## Al4 As1 Ga1 P4 [#160]
PET-OMat-S (machine-learned potential) results
remark: without LO-TO splitting
ω$_{max}$(Γ): 450 cm^-1

## CdSbO2F [P21/m], -0.5% biaxial strain in the (100) plane
DFT (LDA) results
cell volume per atom: 14.9 Å^3/atom

## K2 O6 Os1 Sr1 [#225]
DD-r2SCANH results
calculated band gap: 2.96 eV

## Al2 Ba1 Si1 Sn1 [#156]
DFT-r2SCAN results
calculated band gap: 0.00 eV

## BaSrRh4Ge2As2 [Amm2]
mBEEF results
mean density of states in a window of roughly ±0.4 eV centred on E$_F$: 0.398 states/eV per atom

## Bi1 Cd1 Na1 Sr1 [#216]
SevenNet-0 (machine-learned potential) results
cell volume per atom: 31.5 Å^3/atom

## Ba2Sr2Ti2Te7Se [P1], at 6 GPa
DFT-PBEsol results
cell volume per atom: 28.7 Å^3/atom

## F2 Fe2 O1 Pb2 S2 [#139]
PBEsol+DMFT results
largest screened d-shell local moment in the paramagnetic phase: 3.775 Bohr magnetons
max. instantaneous d moment: 3.809 Bohr magnetons

## Mg3 O4 Zn1 [#156]
PBEsol0 results
calculated min. direct gap: 4.462 eV

## Al5 Cu1 Y3 [#189]
DFT-PBEsol results
bulk modulus B$_0$: 84 GPa

## Al1 Li2 O4 Sc1 [#121]
DFT-HSE06 results
calculated band gap: 6.60 eV

## In2 Rh2 Sn1 [#164], -3% biaxial strain parallel to (0001)
BLYP results
cell volume per atom: 21.1 Å^3/atom

## Cu3Au-type PtNi$_3$
DFT-r2SCAN results
remark: without LO-TO splitting
ω$_{max}$(Γ): 258 cm^-1

## pseudowollastonite-type SrSiO$_3$, +0.8% biaxial strain parallel to (100)
DFT-HSE06 results
calculated min. direct gap: 6.421 eV
energy difference ΔE with respect to the unstrained lattice: 0.915 meV atom⁻¹
mean in-plane stress (negative in compression): 1.210 GPa

## TaRhIr2 [P4/mmm]
r2SCAN+rVV10+SOC results
cell volume per atom: 14.6 Å^3/atom

## Al2 In1 Sb3 [#119]
DFT-r2SCAN results
mass per unit volume: 4.720 g/cm3
avg. NN distance r$_{NN}$: 2.708 Å
lattice parameter a: 4.458 Å
unit-cell parameter c: 18.91 Å
mean Sb-site bond distance (CN = 4): 2.731 Å

## Hg2 Mg1 O6 Zn3 [#6]
DFT-PBEsol results
cell volume per atom: 11.9 Å^3/atom

## GeS2 [I-42d], -1.5% biaxial strain in the (001) plane
HISS results
cell volume per atom: 23.6 Å^3/atom
experiment: unstrained GeS2 (I-42d): volume 22.88 Å³/atom (diffraction)

## Ag1 Hg3 Mg2 [#166]
DFT-HSE06 results
mean density of states in a window of roughly ±0.4 eV centred on E$_F$: 0.272 states/eV per atom
maximum zone-centre vibrational frequency of the computational cell: 198.3 cm^-1

## Si3 Sn1 [#164]
MS0 results
cell volume per atom: 23.5 Å^3/atom

## C1 Mg1 Mo1 Ni2 [#123]
DFT (LDA) results
E$_f$: 0.05 eV atom⁻¹

## S2 Sb2 Se1 [#166], -2.25% biaxial strain parallel to (0001)
PET-MAD-S 1.6+D3(BJ) (machine-learned potential) results
min. optical phonon freq. at Γ (imag. as negative): 56.93 cm^-1

## Ba1 O9 Si4 [#5]
GW (G0W0@PBEsol) results
calculated min. direct gap: 6.714 eV

## SrCa3N2F2 [R-3m]
r2SCAN+D3(BJ)-ATM results
remark: doubtful
hole effective mass m$_h$* harmonically averaged over directions: 2.019 m_e

## Ge8 Pb3 Sn1 [#25], at 0.5 gigapascals
DFT-HSE06 results
calculated band gap: 0.00 eV

## P2 Pt1 Si1 [#115]
DFT-PBEsol results
cell volume per atom: 18.1 Å^3/atom

## Hf2GaN [P63/mmc], +1.5% uniaxial strain along [1-100], other dimensions held
WC results
remark: doubtful
mean density of states in a window of roughly ±0.2 eV centred on E$_F$: 0.306 states/eV per atom

## Al1 Au1 Pt2 [#123]
MACE-MPA-0 (machine-learned potential) results
C44: 78.85 GPa
VRH Poisson's ratio: 0.354
v$_L$ (polycrystal): 4.204 km/s
S-wave velocity of the polycrystalline material: 1.996 km/s
Θ$_D$ (elastic): 267.6 K

## HfIrSi2 [Pmn21]
PET-OMat-S (machine-learned potential) results
min. optical phonon freq. at Γ (imag. as negative): 82.03 cm^-1

## Mo3 Ta5 [#229]
DFT-r2SCAN results
electron-phonon coupling strength λ: 0.703
average distance an electron travels between collisions at room temperature: 5.543 nm

## Ga2 O5 Zn2 [#160]
DFT-r2SCAN results
remark: without LO-TO splitting
ω$_{max}$(Γ): 685 cm^-1

## Ge1 Pt4 Si1 [#123]
DFT (LDA) results
mean density of states in a window of roughly ±0.2 eV centred on E$_F$: 0.262 states/eV per atom